{"compound": "ordered In0.75Al0.25P", "space_group": "P-4m2, #115", "system": "on the lattice of Ga3AlP4", "method": "HSE06@PBE", "theoretical smallest direct gap [eV]": 2.110, "measured": "In0.75Al0.25P (alloy, P63mc): band gap 2.05 eV (nanostructure, 300 K, cathodoluminescence)"}
{"compound": "Hf2LaNaO6", "space_group": "Amm2, #38", "system": "at 4 GPa", "method": "HSE06@PBE", "theoretical smallest direct gap [eV]": 5.851}
{"compound": "GeO6Si2", "space_group": "C2, #5", "method": "r²SCAN", "theoretical smallest direct gap [eV]": 5.443}
{"compound": "In5ScN6", "space_group": "P31m", "method": "GGA-PBEsol", "theoretical smallest direct gap [eV]": 0.759}